Q: What does HSE03 give for LaSc2F9 (Cmmm)?
A: The theoretical minimum direct energy gap is 8.394 eV.

Q: What does PBE+D3(BJ) give for AlInP2 (#156) (under biaxial strain of -2% in the (11-20) plane)?
A: The theoretical minimum direct energy gap is 1.535 eV.
Experimentally, Al0.5In0.5P (alloy, F-43m) has a smallest direct gap of 2.69 eV (film, 5 K).

Q: What does PBE give for AgBiS4Zn (#82) (at a pressure of 0.5 GPa)?
A: The theoretical minimum direct energy gap is 0.193 eV.

Q: What does HSE06@PBE give for LiNbO3 (#33) (under biaxial strain of -1.2% in the (001) plane)?
A: The theoretical minimum direct energy gap is 5.273 eV.
In experiments on unstrained LiNbO3 (R3c), the smallest direct gap is 3.9 eV (single crystal, 298 K, direct transition).

Q: What does LDA give for Ga2Te3 (#9)?
A: The theoretical minimum direct energy gap is 0.503 eV.

Q: What does HSE06@PBE give for Na2H3CO4F (#11) (under biaxial strain of +2% in the (010) plane)?
A: The theoretical minimum direct energy gap is 7.066 eV.

Q: What does HSE06@PBE give for a sheet of BiSb5Te9 (-2% uniaxial strain in its plane, at right angles to a shortest lattice vector)?
A: The theoretical minimum direct energy gap is 1.251 eV.

Task: estimate the LDA result for As4GeOSeSi3 (#1).
Answer: theoretical minimum direct energy gap 0.633 eV

Q: What does PBE give for ZnSnH6 (Imma) (remark: doubtful: the gap is so narrow that the bands may be crossed or inverted)?
A: The theoretical minimum direct energy gap is 1.427 eV.

Q: What does PBEsol give for MgO3Zn2 (#119)?
A: The theoretical minimum direct energy gap is 1.385 eV.
As measured, MgO3Zn2 (alloy, P63mc) has a band gap of 3.99 eV (film, optical transmission).

Task: estimate the HSE06 result for In2N5Sc2Y (#44) (under biaxial strain of -0.8% in the (001) plane).
Answer: theoretical minimum direct energy gap 2.317 eV

Task: estimate the r²SCAN result for In2GaYN4 (Pm) (+2% uniaxial strain along [001]).
Answer: theoretical minimum direct energy gap 0.997 eV

Task: estimate the PBE result for GeN8Si5 (#6) (under biaxial strain of +0.75% in the (001) plane).
Answer: theoretical minimum direct energy gap 4.012 eV

Task: estimate the HSE06@PBE result for GeSiO4 (Imm2) (at 7.5 GPa).
Answer: theoretical minimum direct energy gap 6.251 eV

Task: estimate the GW (G0W0 from PBE) result for FRb (#216).
Answer: theoretical minimum direct energy gap 8.415 eV
As measured, FRb (Fm-3m) has an optical gap of 9.5 eV (lowest absorption peak).

Q: What does PBE0 give for cubic O3SrTi (ε_[111] = +2.4%, uniaxial)?
A: The theoretical minimum direct energy gap is 4.276 eV.
Experiment gives unstrained O3SrTi (cubic perovskite, Pm-3m) a smallest direct gap of 3.75 eV.